{"formula": "hexagonal W₂Se₃S", "sg": "P6̄m2", "xc": "r2SCAN+rVV10", "highest mode slope [cm-1/GPa]": 3.1, "highest mode Gruneisen parameter": 0.29, "least Gruneisen parameter of modes from 50 cm-1": 0.19, "bulk modulus [GPa]": 40}
{"formula": "orthorhombic V₂SiO₅", "sg": "Fddd", "xc": "r2SCAN+U", "highest mode slope [cm-1/GPa]": 6.0, "highest mode Gruneisen parameter": 1.18, "least Gruneisen parameter of modes from 50 cm-1": -7.9, "bulk modulus [GPa]": 196}
{"formula": "orthorhombic YNiSi₃", "sg": "Cmmm", "xc": "DFT (r2SCAN)", "remark": "In frozen waves, with the same functional and other k-points, the mode nearest to the one at 66 cm⁻¹ lies at 78, so that frequency is doubtful", "highest mode slope [cm-1/GPa]": 4.6, "highest mode Gruneisen parameter": 1.21, "least Gruneisen parameter of modes from 50 cm-1": 0.9, "bulk modulus [GPa]": 126}
{"formula": "hexagonal dinickel phosphide", "sg": "P6̄2m", "xc": "DFT (r2SCAN)", "highest mode slope [cm-1/GPa]": 4.7, "highest mode Gruneisen parameter": 2.34, "least Gruneisen parameter of modes from 50 cm-1": 1.65, "bulk modulus [GPa]": 208}
{"formula": "Ag2BeSiTe4", "sg": "I-4", "xc": "r2SCAN+rVV10", "highest mode slope [cm-1/GPa]": 14.7, "highest mode Gruneisen parameter": 1.76, "least Gruneisen parameter of modes from 50 cm-1": 0.5, "bulk modulus [GPa]": 53}
{"formula": "Nb₂CP MAX phase", "xc": "DFT (r2SCAN)", "highest mode slope [cm-1/GPa]": 3.8, "highest mode Gruneisen parameter": 1.46, "least Gruneisen parameter of modes from 50 cm-1": 1.15, "bulk modulus [GPa]": 231}
{"formula": "Sn(SeO3)2", "sg": "Pa-3", "xc": "DFT (r2SCAN)", "highest mode slope [cm-1/GPa]": 1.4, "highest mode Gruneisen parameter": 0.07, "least Gruneisen parameter of modes from 50 cm-1": -0.6, "bulk modulus [GPa]": 41}
{"formula": "Rh2O3(II)-type indium oxide", "xc": "DFT (r2SCAN)", "highest mode slope [cm-1/GPa]": 4.8, "highest mode Gruneisen parameter": 1.41, "least Gruneisen parameter of modes from 50 cm-1": 0.1, "bulk modulus [GPa]": 183, "experiment": "In2O3 (cubic, Ia-3): bulk modulus = 178.9 GPa"}
{"formula": "cubic In₇GeIrO₈", "sg": "F4̄3m", "xc": "DFT (r2SCAN)", "highest mode slope [cm-1/GPa]": 4.9, "highest mode Gruneisen parameter": 0.93, "least Gruneisen parameter of modes from 50 cm-1": -0.5, "bulk modulus [GPa]": 134}
{"formula": "D022 VPd3", "sg": "I4/mmm", "xc": "DFT (r2SCAN)", "highest mode slope [cm-1/GPa]": 2.7, "highest mode Gruneisen parameter": 2.31, "least Gruneisen parameter of modes from 50 cm-1": 2.2, "bulk modulus [GPa]": 183, "experiment": "VPd3 (alloy, Fm-3m): bulk modulus = 179.7 GPa (ultrasonic sound velocities at 10 MHz)"}
{"formula": "cubic Ca₆ZrO₈", "sg": "Fm3̄m", "xc": "DFT (r2SCAN)", "highest mode slope [cm-1/GPa]": 2.7, "highest mode Gruneisen parameter": 0.48, "least Gruneisen parameter of modes from 50 cm-1": 0.48, "bulk modulus [GPa]": 108}
{"formula": "orthorhombic Th₂B₂C₃", "sg": "Pnnm", "xc": "DFT (r2SCAN)", "highest mode slope [cm-1/GPa]": 3.8, "highest mode Gruneisen parameter": 0.45, "least Gruneisen parameter of modes from 50 cm-1": 0.2, "bulk modulus [GPa]": 162}
{"formula": "Co4Ni", "sg": "I4/m", "xc": "DFT (r2SCAN)", "highest mode slope [cm-1/GPa]": 2.8, "highest mode Gruneisen parameter": 2.27, "least Gruneisen parameter of modes from 50 cm-1": 1.32, "bulk modulus [GPa]": 213}
{"formula": "cubic InAl₃P₄", "sg": "P4̄3m", "xc": "DFT (r2SCAN)", "highest mode slope [cm-1/GPa]": 7.0, "highest mode Gruneisen parameter": 1.39, "least Gruneisen parameter of modes from 50 cm-1": -1.2, "bulk modulus [GPa]": 85}
{"formula": "monoclinic KCr₃O₈", "sg": "C2/m", "xc": "r2SCAN+U", "highest mode slope [cm-1/GPa]": 2.5, "highest mode Gruneisen parameter": 0.07, "least Gruneisen parameter of modes from 50 cm-1": 0.0, "bulk modulus [GPa]": 27}
{"formula": "orthorhombic Co₆GaAl₅", "sg": "Cmmm", "xc": "DFT (r2SCAN)", "highest mode slope [cm-1/GPa]": 3.6, "highest mode Gruneisen parameter": 1.50, "least Gruneisen parameter of modes from 50 cm-1": 1.4, "bulk modulus [GPa]": 175}
{"formula": "orthorhombic Gd₃RuO₇", "sg": "Cmc2₁", "xc": "DFT (r2SCAN)", "highest mode slope [cm-1/GPa]": 4.0, "highest mode Gruneisen parameter": 0.63, "least Gruneisen parameter of modes from 50 cm-1": -6.9, "bulk modulus [GPa]": 122}
{"formula": "tetragonal MnCo₂Al₃", "sg": "P4/mmm", "xc": "DFT (r2SCAN)", "highest mode slope [cm-1/GPa]": 3.4, "highest mode Gruneisen parameter": 1.05, "least Gruneisen parameter of modes from 50 cm-1": 1.05, "bulk modulus [GPa]": 129}
{"formula": "tetragonal Ba₄Nb₃O₁₀", "sg": "I4/mmm", "xc": "DFT (r2SCAN)", "highest mode slope [cm-1/GPa]": 4.9, "highest mode Gruneisen parameter": 1.33, "least Gruneisen parameter of modes from 50 cm-1": 0.2, "bulk modulus [GPa]": 149}
{"formula": "α-silicon nitride", "xc": "DFT (r2SCAN)", "highest mode slope [cm-1/GPa]": 4.6, "highest mode Gruneisen parameter": 1.07, "least Gruneisen parameter of modes from 50 cm-1": -0.67, "bulk modulus [GPa]": 240, "experiment": "bulk modulus = 248 GPa (α, polycrystal)"}
{"formula": "Y3Pt2Ga9", "sg": "Immm", "xc": "DFT (r2SCAN)", "highest mode slope [cm-1/GPa]": 4.3, "highest mode Gruneisen parameter": 1.71, "least Gruneisen parameter of modes from 50 cm-1": 0.6, "bulk modulus [GPa]": 97}
{"formula": "alpha-cadmium chromate", "xc": "DFT (r2SCAN)", "highest mode slope [cm-1/GPa]": 2.8, "highest mode Gruneisen parameter": 0.15, "least Gruneisen parameter of modes from 50 cm-1": -2.2, "bulk modulus [GPa]": 53}
{"formula": "FeVO4", "sg": "Cmcm", "xc": "r2SCAN+U", "highest mode slope [cm-1/GPa]": 1.7, "highest mode Gruneisen parameter": 0.18, "least Gruneisen parameter of modes from 50 cm-1": -0.09, "bulk modulus [GPa]": 95, "experiment": "FeVO4 (P2/c): bulk modulus = 174 GPa (high-pressure powder XRD)"}
{"formula": "orthorhombic TlCuZrS₃", "sg": "Cmcm", "xc": "DFT (r2SCAN)", "highest mode slope [cm-1/GPa]": 6.5, "highest mode Gruneisen parameter": 0.82, "least Gruneisen parameter of modes from 50 cm-1": 0.41, "bulk modulus [GPa]": 43}